Computed values

| crystal | symmetry | system | theory | remark | result | experiment |
|---|---|---|---|---|---|---|
| Na3HF2 | C2/m | - | DFT (PBE) | - | unit cell dimension a 10.60 Å; unit-cell parameter b 4.728 Å; cell length c 6.697 Å; mass density 2.254 g/cm³; mean distance to the closest neighbouring atom 2.349 Å; cell angle beta (conventional cell) 108.5 deg | - |
| orthorhombic NiRuSi<sub>2</sub> | Pmn2<sub>1</sub> | - | r2SCAN meta-GGA | - | unit cell dimension a 3.034 Å; unit-cell parameter b 5.422 Å; cell length c 6.201 Å | - |
| trigonal ZrTe<sub>2</sub> | P-3m1 | - | PBE+D3(BJ) | - | unit cell dimension a 3.876 Å; cell length c 6.538 Å; mass density 6.762 g/cm³; mean distance to the closest neighbouring atom 2.887 Å; mean interlayer d-spacing 6.538 Å | a = 3.95, c = 6.63 Å (octahedral, metal-rich sample), density 6.38 g/cm³ |
| rhombohedral GeS | R3m | - | rVV10 | - | unit cell dimension a 3.842 Å; cell length c 10.26 Å; mass density 3.976 g/cm³; mean distance to the closest neighbouring atom 2.570 Å; mean nearest-neighbour (NN) distance of sulfur for a coordination number of 3 2.570 Å | GeS (amorphous): density 3.31 g/cm³ |
| tetragonal SnSi<sub>4</sub>Ge<sub>5</sub> | I-4m2 | - | r2SCAN meta-GGA | - | unit cell dimension a 3.998 Å; cell length c 28.34 Å | - |
| rhombohedral Ga<sub>4</sub>InP<sub>5</sub> | R3m | - | DFT (PBEsol) | - | unit cell dimension a 3.903 Å; cell length c 47.98 Å; mass density 4.317 g/cm³; mean distance to the closest neighbouring atom 2.366 Å; shortest interatomic contact 2.342 Å | - |
| BiScSb<sub>2</sub>Te<sub>6</sub> | - | 2D slab | DFT (PBEsol) | - | unit cell dimension a 4.217 Å; unit-cell parameter b 7.366 Å; thickness excluding van der Waals radii 7.322 Å | - |
| skippenite (Bi2Se2Te) | R-3m | - | PBE+D3(BJ) | - | unit cell dimension a 4.231 Å; cell length c 28.81 Å | a = 4.218, c = 29.24 Å (tetradymite type) |
| tetragonal Bi<sub>2</sub>O<sub>2</sub>Se | I4/mmm | titanium substitutional on bismuth (Ti<sub>Bi</sub>), sublattice concentration 1/10 | DFT (PBE) | - | unit cell dimension a 3.906 Å; cell length c 12.31 Å; average nearest-neighbor distance at the 4-coordinate dopant site 1.976 Å; ΔV<sub>atom</sub>/V<sub>atom</sub> -1.798 % | - |
| sphalerite-type CdTe | - | - | DFT (PBEsol) | - | unit cell dimension a 6.493 Å; mass density 5.825 g/cm³; mean distance to the closest neighbouring atom 2.811 Å; mean nearest-neighbour (NN) distance of cadmium for a coordination number of 4 2.811 Å | a = 6.484 Å (zincblende, 300 K), density 5.85 g/cm³ (cubic) |
| rhombohedral ZnCdTe<sub>2</sub> | R3m | - | r2SCAN meta-GGA | - | unit cell dimension a 4.471 Å; cell length c 44.14 Å | - |
| NbPO5 | P4/nmm | - | DFT (PBE) | - | unit cell dimension a 6.481 Å; cell length c 4.192 Å | - |
| B1 TaC | - | - | DFT (PBE) | - | unit cell dimension a 4.475 Å; mass density 14.30 g/cm³; mean distance to the closest neighbouring atom 2.237 Å; shortest interatomic contact 2.237 Å | a = 4.451 Å (B1), density 14.65 g/cm³ (cubic, single crystal, 298 K) |
| Cd2Al5 | I4/mmm | Li substituting for Cd, 1 in 10 | DFT (PBEsol) | - | unit cell dimension a 2.904 Å; cell length c 29.39 Å; average nearest-neighbor distance at the 12-coordinate dopant site 2.911 Å; ΔV<sub>atom</sub>/V<sub>atom</sub> -1.269 % | - |
| orthorhombic ZrHfN | Cmmm | - | r2SCAN meta-GGA | - | unit cell dimension a 7.530 Å; unit-cell parameter b 7.666 Å; cell length c 3.275 Å | - |
| tetragonal Cr<sub>2</sub>MgO<sub>4</sub> | I4<sub>1</sub>/amd | antimony substitutional on magnesium (Sb<sub>Mg</sub>), sublattice concentration 1/4 | DFT (PBEsol) | - | unit cell dimension a 5.998 Å; cell length c 8.277 Å; average nearest-neighbor distance at the 4-coordinate dopant site 2.122 Å; ΔV<sub>atom</sub>/V<sub>atom</sub> 4.508 % | - |
| layered perovskite Sr2RuO4 | I4/mmm | - | DFT (PBE) | - | unit cell dimension a 3.881 Å; cell length c 12.88 Å; mass density 5.824 g/cm³; mean distance to the closest neighbouring atom 2.129 Å; mean nearest-neighbour (NN) distance of ruthenium for a coordination number of 6 1.992 Å | a = 3.887, c = 12.747 Å (diffraction), density 5.911 g/cm³ (K2NiF4 type) |
| orthorhombic Sn<sub>4</sub>GeSi<sub>3</sub> | Pmm2 | arsenic substitutional on silicon (As<sub>Si</sub>) (site 1 of 3), with 16.7% arsenic | DFT (PBE) | - | unit cell dimension a 4.408 Å; unit-cell parameter b 4.312 Å; cell length c 12.11 Å; average nearest-neighbor distance at the 4-coordinate dopant site 2.644 Å; ΔV<sub>atom</sub>/V<sub>atom</sub> 1.735 % | - |
| trigonal NbSiC<sub>2</sub> | P3m1 | - | r2SCAN meta-GGA | - | unit cell dimension a 3.207 Å; cell length c 16.46 Å | - |
| rhombohedral Al<sub>3</sub>B<sub>2</sub>P<sub>2</sub>As<sub>3</sub> | R3m | carbon substitutional on phosphorus (C<sub>P</sub>) (next to 1 B), sublattice concentration 1/6 | DFT (PBE) | - | unit cell dimension a 3.668 Å; cell length c 46.27 Å; average distance from the dopant atom to the nearest neighboring atom 1.572 Å; ΔV<sub>atom</sub>/V<sub>atom</sub> -3.725 % | - |
| rhombohedral CrCuS<sub>2</sub> | R3m | nickel substitutional on chromium (Ni<sub>Cr</sub>), sublattice concentration 1/7 | DFT (PBEsol) | doubtful | unit cell dimension a 3.454 Å; cell length c 18.05 Å; average nearest-neighbor distance at the 7-coordinate dopant site 2.411 Å; ΔV<sub>atom</sub>/V<sub>atom</sub> -0.829 % | - |
| hafnium niobium oxide (HfNbO4) | P4/mmm, #123 | - | DFT (PBE) | - | unit cell dimension a 3.576 Å; cell length c 5.014 Å; mass density 8.684 g/cm³; mean distance to the closest neighbouring atom 2.178 Å; shortest interatomic contact 2.175 Å | - |
| ZrSiC2 | R3m | In substituting for Si, 1 in 7 | r2SCAN meta-GGA | - | unit cell dimension a 3.358 Å; cell length c 16.89 Å; average nearest-neighbor distance at the 4-coordinate dopant site 2.313 Å; ΔV<sub>atom</sub>/V<sub>atom</sub> 2.950 % | - |
| trigonal InGaSb<sub>2</sub> | P3m1 | - | DFT (PBE) | - | unit cell dimension a 4.520 Å; cell length c 7.457 Å | - |